DFT results

Q: What does r2SCAN meta-GGA give for the (100) surface of Pt4Cu5 (I4/mmm) (7.9 Å film)?
A: The γ$_{surf}$ is 2.01 J/m^2.

Task: estimate the HSE06 hybrid DFT result for a (11-20) slab of KTlO$_{2}$ (R-3m) (6.9 Å film).
Answer: calculated E$_{gap}$ 2.80 eV

Task: estimate the r2SCAN meta-GGA result for lutetium orthotantalate (I4$_{1}$/a).
Answer: formation energy from the elements -3.54 eV per atom

Q: What does rev-vdW-DF2 give for a neutral C vacancy (next to 6 Nb) in HfNbInC (P-3m1) (32-atom cell)?
A: The density of states within about 0.4 eV of the Fermi energy is 0.514 states/eV per atom.

Q: What does PBEsol+DMFT give for W$_\text{Nb}$ in NbRh (P4/mmm) (6.25% W)?
A: The largest long-lived d-shell local moment in the paramagnetic state is 0.130 μ_B and the largest instantaneous d-shell moment m$_{inst}$ is 1.731 μ_B.

Task: estimate the r2SCAN meta-GGA result for the (0001) surface of CmCl3 (P63/m) (6.2 Å film).
Answer: IP 7.09 eV

Task: estimate the DFT-LDA result for Au$_{4}$Ag$_{7}$Sb (C2/m).
Answer: density of states within about 0.4 eV of the Fermi energy 0.259 states/eV per atom

Task: estimate the HSE06 hybrid DFT result for TaFe (Pm-3m).
Answer: calculated E$_{gap}$ 0.00 eV

Q: What does r2SCAN meta-GGA give for Rh$_{4}$CoNi$_{5}$ (C2/m)?
A: The density of states within about 0.2 eV of the Fermi energy is 0.897 states/eV per atom, the near-E$_{F}$ spin polarization is -50.77 % and the highest spin moment of any atom is 2.193 μ_B.

Task: estimate the DFT (PBEsol) result for a thin (10-10)-oriented layer of CoPt (about 9 Å thick).
Answer: vacuum work function 5.36 eV

Q: What does HSE06+D3(BJ) give for a 2D sheet of iron germanium telluride (P6$_{3}$/mmc) (1 layer)?
A: The vacuum work function is 4.72 eV.

Q: What does optB88-vdW give for V$_\text{Mg}^{0}$ in Mg$_{4}$As$_{3}$ (I-43d) (56-atom cell, Mg-rich) (remark: doubtful: it includes the strain energy of another functional's geometry)?
A: The E$_{form}$ is 1.96 eV.

Q: What does r²SCAN+SOC give for Ga$_\text{B}$ in BaPt$_{4}$B$_{4}$ (I4/m) (1 in 12)?
A: The density of states within about 0.4 eV of the Fermi energy is 0.252 states/eV per atom.

Q: What does DFT (PBEsol) give for a (100) slab of La$_{2}$Ni$_{2}$Ga (P4/mbm) (10.8 Å film)?
A: The density of states within about 0.2 eV of the Fermi energy is 0.813 states/eV per atom.

Task: estimate the r2SCAN meta-GGA result for double perovskite LiLa$_{2}$ReO$_{6}$.
Answer: lattice parameter a 5.605 Å, lattice parameter b 5.715 Å, unit-cell edge length c 9.550 Å, volumetric mass density 7.527 g/cm3, ⟨d$_{NN}$⟩ 2.064 Å and conventional unit cell angle β 125.1 deg
When LiLa2ReO6 (P21/c) is measured, a = 5.583, b = 5.676 Å (295 K, powder diffraction, on the paper's own axes).

Task: estimate the DFT (PBEsol) result for Zr$_{2}$Nb$_{2}$BiSb (Cmcm).
Answer: V/N 21.2 Å3/atom